Simulation summary

Zr₃Ta₄C₇ (space group R3m), (0001) plane strained biaxially by -3%; r2SCAN; volume per atom: 11.4 Å³/atom
AuAsSe (space group P2₁/m), at p = 4.5 GPa; PET-OMat-S (machine-learned potential); volume per atom: 20.0 Å³/atom
LuGa₂Al₂ (space group I4/mmm), (001) plane strained biaxially by +2%; r2SCAN (remark: doubtful); length of lattice vector c: 10.93 Å
TiNb2WCo2 (space group I4mm), +1.5% biaxial strain in the (001) plane; HSE06; theoretical bandgap: 0.00 eV
CuAl₂S₃I (space group Cm); HSE06; volume per atom: 22.6 Å³/atom
RbLi₂CrO₄ (space group I4̄2m), FM spin arrangement; LDA+U; largest atomic spin magnetic moment: 1.016 μB
Ti₅Cd₃ (space group Cmmm); PET-OMat-S (machine-learned potential); lowest optical-branch frequency at the BZ center (negative for an imaginary mode): 91.62 cm⁻¹
ordered Mg₀.₂₅Hg₀.₂₅Zn₀.₅Te₀.₂₅Se₀.₇₅ (space group Cm), ε_biax = +3% in the (001) plane, all other strains zero; PET-OMat-S (machine-learned potential); total energy per atom referenced to zero strain: 14.08 meV/atom; average in-plane normal stress (+ tensile, − compressive): 2.550 GPa
Nb2ZrTaW4Si4 (space group Amm2); r2SCAN+SOC; formation energy per atom: -0.38 eV per atom
Mn₄Co₈SnPb₃ (space group Pm3̄m), -0.8% uniaxial deformation along [001]; r2SCAN; theoretical bandgap: 0.00 eV
Nb3ZrBi2P2 (space group P3m1); PET-OMat-S (machine-learned potential); volume per atom: 20.5 Å³/atom
WOBr4 (space group I4), -2.25% biaxial strain in the (001) plane, other dimensions held; B3PW91; theoretical minimum vertical band gap: 2.039 eV
ordered InP₀.₂As₀.₈ (space group R3̄m); WC (remark: doubtful: it includes the strain energy of another functional's geometry); formation energy per atom: -0.08 eV per atom
TaOF₂ (space group P4/mmm); PBEsol; bulk modulus K: 153 GPa
SrFe₂HfO₆ (space group P6̄m2); LDA; density of electronic states g(E) within roughly 0.2 eV on either side of the Fermi level: 0.754 states/eV per atom; spin polarisation of the electronic states near the Fermi level: -86.11 %; largest atomic spin magnetic moment: 3.990 μB
Ga₅SiTe₄ (space group I4/m); vdW-DF3-opt1; theoretical bandgap: 0.00 eV
Fe₂PdNi₉ (space group P4/mmm); MACE-MPA-0 (machine-learned potential); formation energy per atom: -0.05 eV per atom
Sr₂GeO₂Te₂ (space group C2/m); r2SCAN; mean bond length between the Te site and its 2 nearest neighbours: 2.916 Å
Pr₂Fe₂O₃Se₂ (space group I4/mmm); LDA (VWN); density of electronic states g(E) within roughly 0.2 eV on either side of the Fermi level: 2.855 states/eV per atom; spin polarisation of the electronic states near the Fermi level: 73.34 %; largest atomic spin magnetic moment: 2.713 μB
Sr6In2O (space group Fm-3m); HSE06; volume per atom: 34.2 Å³/atom
CF₅NS₂ (space group P1̄), at p = 1.5 GPa; r2SCAN+D3(BJ); volume per atom: 13.1 Å³/atom [experiment: CF5NS2 (P-1) at ambient pressure: volume 15.72 Å³/atom (diffraction)]
AgZnTe₂ (space group Amm2); PET-OMAD-S (machine-learned potential); formation energy per atom: -0.11 eV per atom
MnFe₃Co₂Pd₄ (space group Pmm2); PET-OMat-S (machine-learned potential); G_Hill: 102.6 GPa; VRH-averaged elastic modulus E: 252.2 GPa; Voigt-Reuss-Hill Poisson ratio ν_VRH: 0.229; longitudinal wave velocity of the polycrystalline aggregate: 5.389 km/s; polycrystalline transverse sound velocity: 3.194 km/s; θD^el: 452.1 K
H4FeO2Cl2 (space group C2/m), +3% uniaxial strain along [001]; vdW-DF-cx; total magnetic moment per atom: 0.44 μ_B/atom [experiment: unstrained H4FeO2Cl2 (C2/m): saturation moment per atom 0.4722 μB (in a saturating field, 4 K, static-field magnetization)]